LDA predicts that orthorhombic N in Immm (P = 6 GPa) has a calculated band-gap energy of 5.12 eV. In experiments on N2 (Pa-3), the optical gap is 8.5 eV (film, 6 K, VUV absorption).
r2SCAN predicts that rhombohedral In7P2As2Sb3 in R3m (uniaxial strain ∥ [0001]: +2.4%) has a ΔE vs. the undeformed cell of 4.708 meV atom⁻¹ and a σ_uniaxial (tensile > 0) of 2.066 GPa.
PBEsol predicts that Hf3Si2 in P4/mbm (-1% biaxial strain in the (110) plane) has a calculated band-gap energy of 0.00 eV.
SevenNet-l3i5 (machine-learned potential) gives rhombohedral ordered Sn0.2Ge0.4Si0.4 in R3m (remark: without LO-TO splitting) a top zone-centre optical mode of 356 cm^-1.